Computed values

| crystal | symmetry | case | observed | method | remark | result |
|---|---|---|---|---|---|---|
| SrCaPd2P2 | Pmm2 | - | - | r²SCAN | - | density of states within about 0.4 eV of the Fermi level 0.424 states/eV per atom; shear modulus (Hill average) 35.15 GPa; Young's modulus (Hill average) 92.48 GPa; Poisson's ratio (Hill average) 0.316; longitudinal speed of sound in a polycrystal 4.958 km/s; transverse speed of sound in a polycrystal 2.573 km/s |
| TiPd₂ | I4/mmm | Na on the Ti site, sublattice concentration 1/9 | - | r²SCAN+SOC | - | substitution energy 2.7 eV |
| BaCdOS | P63mc | (11-20) surface, 10.4 Å film | - | PBEsol+D3 | - | ionization energy 4.2 eV |
| B1 MgO | - | Se on the Mg site, sublattice concentration 1/27 | undoped MgO (rock-salt, Fm-3m): band gap = 7.8 eV (approximate) | DD-r²SCANH | doubtful | calculated widest gap near the Fermi level 4.185 eV |
| ScGeSbTe4 | Cm | - | - | LDA | doubtful: it includes the strain energy of another functional's geometry | formation energy -0.4 eV per atom |
| (100)-oriented PdAg₂ surface | Pnma | 11.5 Å slab | - | PBEsol | - | density of states within about 0.2 eV of the Fermi level 0.316 states/eV per atom |
| (100)-oriented Fe₂PtNi surface | I-4m2 | 5.5 Å slab | - | PET-OMat-S (machine-learned potential) | - | surface energy 2.2 J/m² |
| Sc₃VO₆ | R-3 | Ti on the vanadium site (site 2 of 2), sublattice concentration 1/4 | - | WC | - | net spin moment of the cell 7 μB; largest spin moment on one atom 2.236 μB |
| ordered Hf₀.₅Zr₀.₅Cl₂Br₂ | P2 | - | - | r²SCAN | doubtful: it includes the strain energy of another functional's geometry | formation energy -1.9 eV per atom |
| (10-10)-oriented Ni₃Sn surface | P6₃/mmc | 9.1 Å slab | bulk Ni3Sn (P63/mmc): band gap = 0 eV (metallic, no gap) | HSE06 | - | calculated band gap 0.0 eV |
| ordered Cd₀.₈Zn₀.₂Te | I-4 | - | - | PBEsol | - | elastic constant C13 36.55 GPa; elastic constant C33 56.12 GPa; elastic constant C44 21.79 GPa; Poisson's ratio (Hill average) 0.337; longitudinal speed of sound in a polycrystal 3.309 km/s; transverse speed of sound in a polycrystal 1.641 km/s |
| Ga5PAs3Sb | Imm2 | (010) surface, 4.0 Å film | - | PBEsol | - | electron affinity 3.9 eV |